{"compound": "N-niobium(V) oxide", "system": "biaxial ε∥ = -2.4%, (001) plane", "method": "r2SCAN+D3(BJ)-ATM", "average volume per atom [A^3/atom]": 14, "measured": "unstrained Nb2O5 (C2/c): volume 11.91 Å³/atom (diffraction)"}
{"compound": "AlB2Sb3", "space_group": "P63mc", "method": "MACE-MPA-0 (machine-learned potential)", "average volume per atom [A^3/atom]": 22}
{"compound": "stibnite antimony sulfide", "space_group": "Pnma, no. 62", "system": "+1.5% strain applied along the [001] axis", "method": "r2SCAN+D3(BJ)", "average volume per atom [A^3/atom]": 25, "measured": "unstrained Sb2S3 (Pnma): volume 24.30 Å³/atom (diffraction)"}
{"compound": "Pd2Sn3", "space_group": "P63/mmc", "method": "SevenNet-l3i5 (machine-learned potential)", "average volume per atom [A^3/atom]": 22}
{"compound": "Ga2Al2Se3S", "space_group": "P3m1, no. 156", "method": "PBEsol+D3", "average volume per atom [A^3/atom]": 23}
{"compound": "La2InO2", "space_group": "I4/mmm, no. 139", "system": "biaxial ε∥ = -0.8%, (001) plane", "method": "HSE06 hybrid DFT", "average volume per atom [A^3/atom]": 25}
{"compound": "ordered PtS1.5Te0.5", "space_group": "P3m1, no. 156", "method": "r2SCAN+D3(BJ)", "average volume per atom [A^3/atom]": 20}
{"compound": "Fe4TiSi3", "space_group": "P4/mmm", "system": "-1% biaxial strain in the (001) plane", "method": "MACE-MPA-0 (machine-learned potential)", "average volume per atom [A^3/atom]": 11}
{"compound": "YAgCd", "space_group": "C2/m", "method": "PET-OMAD-S (machine-learned potential)", "average volume per atom [A^3/atom]": 22}
{"compound": "calcium scandate (CaSc2O4)", "space_group": "Pnma, no. 62", "system": "P = 10 GPa", "method": "DFT (PBEsol)", "average volume per atom [A^3/atom]": 11, "measured": "CaSc2O4 (Pnma) at ambient pressure: volume 12.20 Å³/atom (diffraction)"}
{"compound": "ordered Hf0.75Zr0.25O2", "space_group": "P-4m2, no. 115", "system": "biaxial ε∥ = -1%, (110) plane", "method": "DFT (PBEsol)", "average volume per atom [A^3/atom]": 11}
{"compound": "Ga2Al6N4Sb3As", "space_group": "Cm, no. 8", "method": "r2SCAN meta-GGA", "average volume per atom [A^3/atom]": 18}
{"compound": "half-Heusler TiPtGe", "system": "biaxial ε∥ = +2.4%, (110) plane", "method": "PET-OMat-S (machine-learned potential)", "average volume per atom [A^3/atom]": 18}
{"compound": "NiAs-type scandium monotelluride", "space_group": "P6_3/mmc, no. 194", "system": "biaxial ε∥ = -1.5%, (10-10) plane", "method": "SevenNet-0 (machine-learned potential)", "average volume per atom [A^3/atom]": 25}
{"compound": "TaNi2Al5", "space_group": "I4/mmm, no. 139", "method": "MACE-MPA-0 (machine-learned potential)", "average volume per atom [A^3/atom]": 14}
{"compound": "MgPb4SSe4", "space_group": "I4/m, no. 87", "system": "P = 6 GPa", "method": "BEEF-vdW", "average volume per atom [A^3/atom]": 26}